First-principles data

[SevenNet-l3i5 (machine-learned potential)] orthorhombic CuAg2Co (Ama2, #40), uniaxially strained by +2% along [010]: energy relative to the unstrained cell = 0.978 meV/atom, uniaxial stress, positive in tension = 1.027 GPa
[WC] orthorhombic Li2KF3 (Immm, #71), at 4.5 GPa: calculated smallest direct gap = 7.127 eV
[r²SCAN] orthorhombic In2CuAg (Pmm2, #25), at 16 GPa: volume = 17 Å³/atom
[SevenNet-0 (machine-learned potential)] orthorhombic Zr4ZnMgO10 (Amm2, #38): volume = 14 Å³/atom
[GGA-PBEsol] orthorhombic Al3LuLa2O9 (Cmmm, #65) (remark: doubtful: it includes the strain energy of another functional's geometry): formation energy = -3.3 eV/atom
[GW (G₀W₀@PBE)] cubic HfSrO3 (Pm-3m, #221): calculated smallest direct gap = 5.858 eV [experimental value: HfSrO3 (Pnma): band gap 6.1 eV (film, spectroscopic ellipsometry)]
[GGA-PBE] cubic ordered In0.25Al0.75As (P-43m, #215): lattice constant a = 5.839 Å, density = 4.132 g/cm³, mean distance to the nearest neighbour = 2.512 Å, shortest distance from In to its first shell of neighbours = 2.637 Å, longest distance from In to its first shell of neighbours = 2.637 Å
[GGA-PBE] hexagonal AlGaIn2O6 (P-6m2, #187), +2% biaxial strain in (0001), no Poisson relaxation: calculated smallest direct gap = 1.647 eV
[GGA-PBE] monoclinic SnMnN2 (C2/m, #12), biaxially strained by +1.6% in the (010) plane: lattice constant a = 5.632 Å, lattice constant b = 3.205 Å, lattice constant c = 5.704 Å, density = 6.876 g/cm³, mean distance to the nearest neighbour = 2.278 Å, shortest distance from N to its first shell of neighbours = 2.258 Å
[GGA-PBEsol] CsGaRe2O6 (P4/mmm), -3% biaxial strain in the (001) plane, other dimensions held: calculated band gap = 0.0 eV
[GGA-PBEsol] zinc-blende AlAs (F-43m), -1.5% biaxial strain in the (110) plane: volume = 22 Å³/atom [experimental value: unstrained AlAs (F-43m): volume 22.67 Å³/atom (diffraction)]
[WC] tetragonal NiCo2Rh (P4/mmm, #123): magnetic moment = 1.2 μB/atom
[GGA-PBE] NbSnTe4, sheet: density of states within about 0.2 eV of the Fermi level = 0.301 states/eV per atom
[AM05] trigonal MoCrN2 (P-3m1, #164): formation energy = -0.8 eV/atom
[HSE06@PBE] tetragonal GaYN2 (I4_1/amd, #141): calculated band gap = 2.8 eV
[r²SCAN] cubic TiCaO3 (Pm-3m, #221), at the lattice parameters of CaZrO3: calculated smallest direct gap = 2.393 eV [experimental value: unstrained TiCaO3 (orthorhombic perovskite, Pnma): smallest direct gap 3.5 eV (Gamma-Gamma, approximate)]
[GGA-PBEsol] tetragonal AgZrSi2 (P4/nmm, #129): volume = 17 Å³/atom
[MACE-MPA-0 (machine-learned potential)] monoclinic GeHf5N8 (Pm, #6) (remark: without LO-TO splitting): highest zone-center phonon = 698 cm-1
[rigid-ion Morse (force field)] cubic TiBaO3, starting symmetry: Pmmm: shear modulus (Hill average) = 87.76 GPa, Young's modulus (Hill average) = 223.2 GPa, elastic constant C11 = 227.5 GPa, elastic constant C12 = 130.5 GPa, elastic constant C44 = 130.5 GPa, energy relative to the Pm-3m structure = 0.00 meV/atom [experimental value: Young's modulus 120 GPa (cubic, ceramic, above Tc), C11 214 GPa (cubic), C12 140 GPa (cubic), C44 119 GPa (cubic); TiBaO3 (P4mm): shear modulus 38 GPa (ceramic, 298 K, about 99% dense, ultrasonic)]
[PET-OMat-S (machine-learned potential)] cubic InGd (Pm-3m, #221): volume = 28 Å³/atom [experimental value: volume 28.09 Å³/atom (diffraction)]
[GGA-PBEsol] trigonal Ni2Ir3RuSi3 (P3m1, #156), uniaxially strained by -1% along [0001]: volume = 14 Å³/atom
[HSE06@PBE] CuAu-ordered GaP0.5As0.5 (P-4m2, #115), +1.6% biaxial strain in (001), no Poisson relaxation: calculated smallest direct gap = 1.269 eV [experimental value: GaP0.5As0.5 (alloy, F-43m): smallest direct gap 2.04 eV (polycrystal, 1e+17 carriers per cm³, 300 K, electroreflectance)]
[GGA-PBEsol] rhombohedral TiBe3 (R-3m, #166), +2.4% strain along the [11-20] axis, no transverse cell relaxation: density of states within about 0.4 eV of the Fermi level = 0.533 states/eV per atom, spin polarisation near the Fermi level = -9.13 %, largest spin moment on one atom = 0.598 μB, energy relative to the unstrained cell = 4.498 meV/atom, uniaxial stress, positive in tension = 5.843 GPa
[PET-OMat-S (machine-learned potential)] orthorhombic PdCoFe2 (Cmmm, #65), biaxially strained by +2% in the (010) plane: volume = 13 Å³/atom